monoclinic GaWN3 (Cc); r2SCAN; density 5.92 g cm⁻³; signed distance to the hull of all other phases (positive above) 223 meV atom⁻¹; energy of cohesion 5.36 eV atom⁻¹
monoclinic RbNbO3 (C2/m); HSE06; calculated E_gap 4.45 eV
hexagonal KZnAs (P63/mmc); r2SCAN+rVV10 (remark: without LO-TO splitting); highest optical phonon frequency at Γ 245 cm^-1
Na2CN (R3m); r2SCAN+rVV10; lowest plasma energy E_p over electric-field directions 1.39 eV; integrated solar absorptance A_sol of an optically flat surface 61 %; plasmonic quality factor −ε_1/ε_2 at 633 nm 0.50; optical reflectivity at a wavelength of 633 nm 41 %
tetragonal V2Ni (I4/mcm); r2SCAN; formation enthalpy -0.08 eV atom⁻¹
Hg3As4O12 (P-31m); r2SCAN+rVV10; volume per atom 13.6 A^3/atom
tetragonal LiAlSe2 (I-42d); a calculation of effective masses (r2SCAN on HSE06's structure, without spin-orbit coupling); hole effective mass in the lightest direction 0.93 m0; hole effective mass in the heaviest direction 1.30 m0; separation ΔE between the top valence band and the next lower band at the hole band edge 0.18 eV; minimum interband spacing to the next-higher band over near-edge electron states 0.18 eV; minimum VB1–VB2 splitting over states near the VBM 0.11 eV
rhombohedral SrAl6Si4 (R-3c); r2SCAN, for the best-conducting or the mean polarisation; first plasmon energy E_p (best-conducting or mean polarisation) 15.34 eV
trigonal Na3BaSrN (P3m1); r2SCAN; magnetization M 0.00 μB/atom
tetragonal RaPt2O4 (I41/a); r2SCAN; density 10.38 g cm⁻³; signed distance to the hull of all other phases (positive above) 3 meV atom⁻¹; energy of cohesion 4.79 eV atom⁻¹; electronic density of states at the Fermi level N(E_F) 0.48 per eV per atom
orthorhombic CrSeBr (Pmmn); r2SCAN+rVV10; density 4.94 g cm⁻³; signed distance to the hull of all other phases (positive above) 0 meV atom⁻¹; energy of cohesion 3.59 eV atom⁻¹
trigonal LiCoTe2 (P-3m1); PBEsol; logarithmically averaged phonon energy ħω_log 15.6 meV; λ_ep⟨(ħω)²⟩ 103 meV²
CsBa2LuS4 (Cmmm); r2SCAN+rVV10; density 4.91 g cm⁻³; signed distance to the hull of all other phases (positive above) 47 meV atom⁻¹; energy of cohesion 5.01 eV atom⁻¹
Na3AgBr4 (Pm-3m); r2SCAN+rVV10; magnetization M 0.00 μB/atom
LiAs3O4Br2 (Pc); r2SCAN+rVV10; calculated E_gap 2.76 eV
monoclinic Ga2Al4O9 (C2/c); r2SCAN; magnetization M 0.00 μB/atom
Heusler ScNi2Sn (Fm-3m); r2SCAN; electrical resistivity due to phonon scattering at room temperature in the direction of highest conductivity, calculated with r²SCAN 42.13 μΩ·cm; resistivity anisotropy ρ_max/ρ_min (r2SCAN) 1; phonon contribution to the resistivity at 77 K (Ziman formula, r2SCAN meta-GGA) 8.34 μΩ·cm; temperature coefficient of the phonon-limited resistivity at room temperature in r2SCAN 0.35 % per K; Drude relaxation time at room temperature (r2SCAN) 7.4 fs; r2SCAN plasma frequency 3.95 eV
AuSb8 (P-1), wavelength: 633, thickness: 10; r2SCAN; lowest plasma energy E_p over electric-field directions 2.02 eV; ratio of the second-largest to the largest principal plasma energy 0.45; optical reflectivity at a wavelength of 633 nm 70 %; plasmonic quality factor −ε_1/ε_2 at 633 nm 0.15; CIE 1976 lightness (L*) 88; a* (redness/greenness) 0.00
tetragonal CsNbPt (P4/nmm); r2SCAN; formation enthalpy -0.04 eV atom⁻¹
monoclinic WSb2O6 (Pc); HSE06; calculated E_gap 2.86 eV [experimental value: WSb2O6 (P-1): band gap 2.38 eV (nanostructure, UV-vis absorption edge of a suspension)]
trigonal CsSc3Bi2Te2 (P3m1); phonons alone in PBEsol, at 300 K; electronic mean free path ℓ at room temperature 13.3 nm
gamma-GaSe (R3m); r2SCAN+D4; minimum VB1–VB2 splitting over states near the VBM 1.20 eV; hole effective mass in the lightest direction 0.16 m0; hole effective mass in the heaviest direction 1.67 m0; separation ΔE between the top valence band and the next lower band at the hole band edge 1.29 eV; energy separation between the CBM and the opposite-spin conduction band edge 0.00 eV; energy separation between the VBM and the opposite-spin valence band edge 0.00 eV [experimental value: GaSe (phase not stated): hole mass 0.5 m_e (density-of-states, approximate value, p-type, Hall constant)]
Ca2Cu3ZnSi4 (P-4m2), wavelength: 555, thickness: 10; PBEsol, for the best-conducting or the mean polarisation (remark: above a zero of ε1 at 1.37 eV that is too damped to count); first plasmon energy E_p (best-conducting or mean polarisation) 15.22 eV
Cs2Sn2O3 (I4/mmm), no spin; r2SCAN+rVV10; formation enthalpy -1.61 eV atom⁻¹